{"formula": "trigonal W₂S₂SeTe", "sg": "P3m1", "case": "neutral selenium on the tellurium site (Se_Te), periodic cell with 24 atoms", "xc": "r2SCAN+D3(BJ)", "average displacement of first-nearest-neighbor atoms away from the defect site [angstrom]": -0.028, "largest displacement of a host atom [angstrom]": 0.028}
{"formula": "orthorhombic CoNi₂Si₆", "sg": "Immm", "case": "(001) face, 11.3 Å thick", "xc": "GGA-PBEsol", "electronic DOS in a window of about ±0.2 eV centered on the Fermi energy [states/eV per atom]": 0.210}
{"formula": "orthorhombic ScPb₂TaO₆", "sg": "Amm2", "case": "neutral vacancy on the lead sublattice (V_Pb), 30-site supercell, all Δμ = 0 relative to the elemental phases", "xc": "GGA-PBEsol", "ΔEf [eV]": 3.94}
{"formula": "cubic perovskite CaNiH₃", "case": "substitutional lead impurity at the calcium site (Pb_Ca), 1/8 substitution", "xc": "GGA-PBE", "electronic DOS in a window of about ±0.4 eV centered on the Fermi energy [states/eV per atom]": 0.178}
{"formula": "trigonal CdNiO₂", "sg": "P3m1", "case": "(11-20) face, 6.5 Å thick", "xc": "LDA", "work function Φ [eV]": 4.99}
{"formula": "B1 indium mononitride", "case": "(001) face, 14.0 Å thick", "xc": "WC", "electronic DOS in a window of about ±0.2 eV centered on the Fermi energy [states/eV per atom]": 0.168}
{"formula": "tetragonal boron monophosphide", "sg": "I-4m2", "case": "neutral vacancy on the boron sublattice (V_B), (001)-oriented, in-plane biaxial strain of +1.6%, supercell size 32 atoms", "xc": "LDA", "remark": "doubtful", "net spin magnetisation per cell [μ_B]": 0.000, "maximum spin magnetic moment on a single atom [μ_B]": 0.000}
{"formula": "monoclinic Al₄PSbAs₂", "sg": "Pm", "xc": "GFN1-xTB (tight binding)", "frequency of the highest optical mode at Γ in the computed cell [cm⁻¹]": 413.4}
{"formula": "CuH", "sg": "P63mc", "case": "(10-10) surface, 4.9 Å film", "xc": "GGA-PBE", "ionization energy [eV]": 4.24}
{"formula": "ferroelectric lithium metaniobate", "xc": "GGA-PBE", "atomic volume [Å3/atom]": 10.9, "lab value": "volume 10.62 Å³/atom (293 K, diffraction)"}
{"formula": "InGa2AlO6", "sg": "R3", "case": "neutral Ga vacancy (site 1 of 2), 40-atom cell", "xc": "GGA-PBEsol", "net spin magnetisation per cell [μ_B]": 3, "maximum spin magnetic moment on a single atom [μ_B]": 0.291}
{"formula": "orthorhombic Co₃Pd", "sg": "Imm2", "xc": "SevenNet-l3i5 (machine-learned potential)", "compression modulus [GPa]": 177}
{"formula": "GeP", "sg": "C2/m", "case": "sheet, 2 layers", "xc": "SevenNet-l3i5+D3(BJ) (machine-learned potential)", "energy of cleavage [J/m²]": 0.54}
{"formula": "orthorhombic Nb₂AsP", "sg": "Imm2", "xc": "GGA-PBE", "E_f [eV atom⁻¹]": -0.86}
{"formula": "tetragonal chromium(III) nitride", "sg": "I4/mmm", "case": "substitutional carbon impurity at the nitrogen site (C_N), 1/16 substitution", "xc": "GGA-PBEsol", "lattice parameter a [angstrom]": 2.878, "c-axis length [angstrom]": 4.063, "average distance from the impurity site to the 6 nearest atoms [angstrom]": 1.989, "change in cell volume per atom [%]": -0.326}
{"formula": "Cu3TaS2Te2", "sg": "Cmm2", "xc": "PET-OMat-S (machine-learned potential)", "modulus of rigidity (Hill average) [GPa]": 21.61, "Young's modulus E in the Hill approximation [GPa]": 53.62}